Calculated properties

GW (G0W0 from PBEsol) run on intermetallic OsAl2 [I4/mmm, tetragonal] finished: calculated band gap Eg = 0.93 eV
vdW-DF-C09 run on NaCl-type BaSe, -0.5% strain applied along the [110] axis finished: calculated band gap Eg = 2.20 eV [experiment: unstrained BaSe (Fm-3m): band gap 3.58 eV]
HSE06@PBE run on quartz (SiO2) [P3121, trigonal], P = 2 GPa finished: calculated band gap Eg = 7.84 eV [experiment: SiO2 (α-quartz, P3121) at ambient pressure: band gap 8.9 eV]
WC run on intermetallic RhCuAl2 [P3m1, trigonal] finished: calculated band gap Eg = 0.00 eV
DFT (r2SCAN) run on Cu [Fm-3m, cubic], +0.75% (001) biaxial strain finished: calculated band gap Eg = 0.00 eV [experiment: unstrained Cu (Fm-3m): band gap 0 eV (a metal, no gap)]
WC run on fluorite CdF2 [Fm-3m, cubic], P = 2.5 GPa finished: calculated band gap Eg = 3.03 eV [experiment: CdF2 (Fm-3m) at ambient pressure: band gap 8.0 eV (approximate)]
DFT (LDA) run on CsCl-type LaIn [Pm-3m] finished: calculated band gap Eg = 0.00 eV
HSE06@PBE run on anti-CdCl2-type Cs2O, P = 4.5 GPa finished: calculated band gap Eg = 3.45 eV [experiment: Cs2O (R-3m) at ambient pressure: band gap 2.0 eV]
DFT-PBE run on AlB2-type LuB2 finished: calculated band gap Eg = 0.00 eV
GW (G0W0 from PBEsol) run on cubic GaP, P = 0.5 GPa finished: calculated band gap Eg = 2.04 eV [experiment: GaP (F-43m) at ambient pressure: band gap 2.35 eV (an indirect gap, at 1.3 K)]
DFT-PBEsol run on intermetallic NbW [P4/mmm, tetragonal], (3,3) superlattice finished: calculated band gap Eg = 0.00 eV
GW (G0W0 from PBE) run on CuAu-ordered GaP0.5As0.5 [P-4m2, tetragonal], +2.25% (001) biaxial strain finished: calculated band gap Eg = 1.49 eV [experiment: unstrained GaP0.5As0.5 (alloy, F-43m): band gap 2.05 eV]
GLLB-SC run on scandium aluminum nitride (ScAl2N3) [P-3m1, trigonal] finished: calculated band gap Eg = 2.65 eV
DFT (LDA) run on antifluorite Rb2Se [Fm-3m, cubic] finished: calculated band gap Eg = 1.51 eV
DFT-PBE run on omeiite (OsAs2) [Pnnm, orthorhombic] finished: calculated band gap Eg = 0.57 eV [experiment: band gap 0.9 eV (C18)]
DFT-PBEsol run on B2 NiAl [Pm-3m], at 2.5 GPa finished: calculated band gap Eg = 0.00 eV [experiment: NiAl (CsCl structure, Pm-3m) at ambient pressure: band gap 0 eV (metallic, no gap)]
PBE0@PBE run on diamond cubic Si, P = 6 GPa finished: calculated band gap Eg = 1.64 eV [experiment: Si (cubic, Fd-3m) at ambient pressure: band gap 1.12 eV (298 K)]
HSE06@PBE run on zinc blende GaAs [F-43m, cubic], P = 1.5 GPa finished: calculated band gap Eg = 1.44 eV [experiment: GaAs (cubic, F-43m) at ambient pressure: band gap 1.35 eV]
DFT-PBEsol run on nickeline (NiAs) [P63/mmc, hexagonal], +1% (11-20) biaxial strain finished: calculated band gap Eg = 0.00 eV [experiment: unstrained NiAs (niccolite, P63/mmc): band gap 0 eV (metallic, no gap)]
DFT (LDA) run on In3BN4 [R-3m, rhombohedral] finished: calculated band gap Eg = 0.23 eV
DFT-PBEsol run on hexagonal TaB2, P = 3 GPa finished: calculated band gap Eg = 0.00 eV [experiment: TaB2 (P6/mmm) at ambient pressure: band gap 0 eV (metallic, no gap)]
DFT (LDA) run on beryllium fluoride (BeF2) [P6222, hexagonal] finished: calculated band gap Eg = 7.88 eV
DFT (LDA) run on strontium tungsten oxide (SrWO4) [I41/a, tetragonal], with the lattice vectors of CaWO4 finished: calculated band gap Eg = 4.30 eV
GW (G0W0 from PBEsol) run on ZB InP finished: calculated band gap Eg = 1.09 eV [experiment: band gap 1.34 eV (298 K)]
GLLB-SC run on zinc blende BeTe, P = 0.5 GPa finished: calculated band gap Eg = 3.04 eV [experiment: BeTe (zinc blende, F-43m) at ambient pressure: band gap 2.8 eV (300 K, indirect, optical reflection)]
BLYP run on ordered Sc0.5Al0.5N [R3m, rhombohedral], -0.8% strain applied along the [1-100] axis finished: calculated band gap Eg = 3.18 eV
hybrid DFT (HSE06) run on ordered Mg0.5Zn0.5Te [P-4m2, tetragonal], -0.5% (001) biaxial strain finished: calculated band gap Eg = 2.50 eV
HSE06@PBE run on antifluorite Li2Se, +1.5% biaxial strain in (001), no Poisson relaxation finished: calculated band gap Eg = 3.74 eV
DFT-PBE run on copper niobium selenide (Cu3NbSe4) [P-43m, cubic], with the lattice vectors of Cu3NbS4 finished: calculated band gap Eg = 1.29 eV [experiment: unstrained Cu3NbSe4 (P-43m): band gap 2.14 eV (powder, optical absorption)]
HSE06@PBE run on ordered Ge0.5Si0.5C [P-4m2, tetragonal], +0.5% strain applied along the [001] axis finished: calculated band gap Eg = 2.33 eV
DFT-PBEsol run on intermetallic RhAl [P63/mmc, hexagonal] finished: calculated band gap Eg = 0.00 eV
HSE06@PBE run on 2H-SnS2, +1.6% (0001) biaxial strain finished: calculated band gap Eg = 1.87 eV [experiment: unstrained SnS2 (P-3m1): band gap 2.28 eV (single crystal, XPS and inverse photoemission)]